{"compound": "Zn4CdS3Te2", "space_group": "R3m", "system": "+0.75% equibiaxial strain in (11-20)", "method": "DFT-HSE06", "volume [Å³/atom]": 25}
{"compound": "Mo3Cu", "space_group": "Pm-3n", "method": "r2SCAN+rVV10", "volume [Å³/atom]": 15}
{"compound": "NiAs-type niobium(II) sulfide", "space_group": "P63/mmc", "method": "DFT-HSE06", "volume [Å³/atom]": 15, "experimental value": "volume = 15.42 Å³/atom (diffraction)"}
{"compound": "Hf2S3Te", "space_group": "P3m1", "method": "rVV10", "volume [Å³/atom]": 25}